DFT results

r2SCAN+D3(BJ) gives trigonal In2SSe2 (P-3m1) (biaxial ε∥ = -1%, (0001) plane) a (0001) out-of-plane strain of 0.666 %.
PBEsol gives tetragonal ordered BaSe0.5S0.5 (P4/mmm) (biaxial ε∥ = +1.2%, (001) plane) a strain energy of 2.805 meV per atom and a mean biaxial stress (tension positive) of 1.212 GPa.
PBEsol gives Ta2NS (Amm2) a volume of 14 Å3/atom.
PBEsol gives Mg3ZnF8 (Immm) a relative energy vs. Cmmm ordering of 0.329 meV per atom.
r²SCAN predicts that trigonal Ru6Ir (P-3m1) has a volume of 14 Å3/atom.
Experiment gives CuCrS2 (R3m) an ordered moment of 2.37 μB (for Cr, by neutron diffraction). r²SCAN predicts that rhombohedral CuCrS2 (R3m) has a largest atomic spin magnetic moment of 3.047 Bohr magnetons.
PBE predicts that orthorhombic MgSiSb2 (Pna21) has a hole conductivity effective mass (directional harmonic mean) of 0.177 m0.
r²SCAN predicts that a two-dimensional structure of Ta3SnS8 (at the lattice parameters of Ti3SnS8) (remark: doubtful) has a density of states within about 0.2 eV of the Fermi energy of 0.497 states/eV per atom.
LDA predicts that cubic K2GaBO4 (F-43m) (under 5 GPa) has a calculated smallest direct gap of 3.405 eV.
When unstrained TiO2 (rutile, P42/mnm) is measured, the highest zone-centre phonon is 826 cm⁻¹ (B2g, highest Raman-active mode). PBEsol gives hexagonal TiO2 (P6222) (ε_biax = -4.5% in the (11-20) plane, all other strains zero) (remark: without LO-TO splitting) a top zone-centre optical mode of 1053 cm^-1.
LAK predicts that trigonal CoPtCu (P3m1) (biaxial ε∥ = -0.8%, (0001) plane) has a calculated band gap Eg of 0.0 eV.
PET-OMAD-S (machine-learned potential) predicts that tetragonal ordered Mg0.5Zn0.5O (P4/mmm) (biaxial ε∥ = -0.75%, (001) plane) has a strain energy of 1.091 meV per atom and a mean biaxial stress (tension positive) of -2.391 GPa.